Calculated properties

| crystal | symmetry | system | expt. | method | remark | volume [Å^3/atom] |
|---|---|---|---|---|---|---|
| PdAl2 | Fm-3m | at 16 GPa | - | MEAM (force field) | - | 13.9 |
| V4Mo3Fe | P4/mmm | - | - | SevenNet-0 (machine-learned potential) | - | 13.9 |
| TiMo2TaSe8 | P-6m2 | - | - | GFN1-xTB (tight binding) | doubtful: it relaxed to a cell whose proportions differ from the given one's by over 8% | 19.6 |
| C5H4N2O2 | P21/m | -3% uniaxial strain along [010] | unstrained C5H4N2O2 (P21/m): volume 10.17 Å³/atom (293 K, diffraction) | r2SCAN+D3(BJ) | - | 9.2 |
| delta-AuSn | - | -0.75% uniaxial strain along [0001] | unstrained AuSn (P63/mmc): volume 22.35 Å³/atom (diffraction) | PET-OMAD-S (machine-learned potential) | - | 22.5 |
| Li5AgSe4 | C2/m | - | - | DFT (PBEsol) | - | 21.8 |
| ordered PbS0.2Te0.8 | R-3m | - | - | DFT (PBEsol) | - | 31.7 |
| C38H40Cl6N6O2S2 | P-1 | at 1 GPa | C38H40Cl6N6O2S2 (P-1) at ambient pressure: volume 11.05 Å³/atom (173 K, diffraction) | rVV10 | - | 9.9 |
| CuInSeS | P-4 | - | - | DFT (PBEsol) | - | 22.4 |
| BeMnTe2 | I-42d | - | - | DFT-LDA | - | 24.1 |
| Sc3TaCo4 | P4/mmm | +2% biaxial strain in the (001) plane | - | MACE-MPA-0 (machine-learned potential) | - | 15.4 |
| ordered Mg0.5Cd0.5S | Amm2 | - | - | PET-MAD-S 1.6 (machine-learned potential) | - | 25.1 |
| In3Ga4P3Sb4 | R3m | - | - | r2SCAN meta-GGA | - | 27.6 |
| Sr2FeMoO6 | P4/mmm | P4/mmm order with 67% unlike pairs | Sr2FeMoO6 (I4/mmm): volume 12.28 Å³/atom (diffraction) | DFT (PBEsol) | - | 12.1 |
| CdVO3 | I4/mcm | - | CdVO3 (Pnma): volume 13.39 Å³/atom (diffraction) | optPBE-vdW | - | 11.0 |
| COTe | R3m | at 2 GPa | - | optB88-vdW | - | 22.7 |
| Ga4Al2AsSb5 | C2 | -0.5% biaxial strain in the (001) plane | - | MACE-MPA-0 (machine-learned potential) | - | 28.5 |
| Mg3MoN4 | Pmn21 | -0.75% biaxial strain in the (010) plane | - | HSE06 hybrid DFT | - | 12.6 |
| MgO2 | Pa-3 | - | - | HSE06 hybrid DFT | - | 9.4 |
| Pd2AuMg | P42/mmc | +0.5% uniaxial strain along [110] | - | DFT (PBEsol) | - | 15.6 |
| rhombohedral Lu6MoO12 | R-3 | -1% uniaxial strain along [0001] | - | r2SCAN meta-GGA | - | 12.8 |
| Co3Cu3Sb2 | Amm2 | - | - | DFT (PBEsol) | - | 13.0 |
| CsRb2CdF5 | Immm | - | - | PET-OMat-S+D3(BJ) (machine-learned potential) | - | 21.5 |
| Sc5Sb | Cmmm | at 2 GPa | - | DFT (PBEsol) | - | 21.8 |